Compound	Symmetry	System	Method	Result	experiment
CsTi9C6O6	C2/m, monoclinic	-	DFT-r2SCAN	volume 13.1 Å3/atom	-
Sr2Th3Ge3C	P63/mcm, hexagonal	-	DFT-r2SCAN	heat of formation -0.68 eV per atom	-
LuCuO3	Pnma	-	r²SCAN+U	computed band gap 0.55 eV	-
SiTe2	P63mc, hexagonal	-	r²SCAN+D4	compression modulus 30 GPa	-
(1 0 0) HfW2N4 surface	Pbcn, orthorhombic	-	DFT-r2SCAN	surface energy γ 2.59 J/m2	-
Mo2Co3Si	P63/mmc	(11-22) surface	RPBE	adsorption energy of intact N2 (RPBE) -0.66 eV	-
(10-11) V3GaC2 surface	P63/mmc, hexagonal	-	DFT-r2SCAN	surface energy γ 2.23 J/m2	-
KSrSiTe3	Cmcm	-	DFT-r2SCAN	shear modulus 10 GPa; modulus of elasticity 25 GPa	-
Ni2BeAl	Fm-3m	(210) surface, no spin	DFT-r2SCAN	vacuum work function 4.49 eV	-
S3O9	R3m, rhombohedral	-	DFT-r2SCAN	volume 15.6 Å3/atom	S3O9 (Pna21): volume = 14.34 Å³/atom (diffraction)
NaCaZnSiC6	P3m1	-	DFT-r2SCAN	magnetic moment 0.00 Bohr magnetons per atom	-
Y2Cu2O5	Pnma	-	DFT-HSE06	computed band gap 2.59 eV	-
NiHf11O24	P-1, triclinic	element: O	DFT-r2SCAN	surface oxygen vacancy formation energy -0.29 eV	-
B2 MnNi	Pm-3m	(110) surface	DFT-r2SCAN	vacuum work function 4.59 eV	-
Hf4InN	P2/m, monoclinic	-	DFT-r2SCAN	shear modulus 64 GPa; modulus of elasticity 167 GPa	-
Si(SO4)2	Pnnm, orthorhombic	-	DFT-HSE06	computed minimum direct band gap 6.34 eV; crystallographic density D_x 3.08 g/cm^3; decomposition energy (negative if stable) 43 meV/atom	-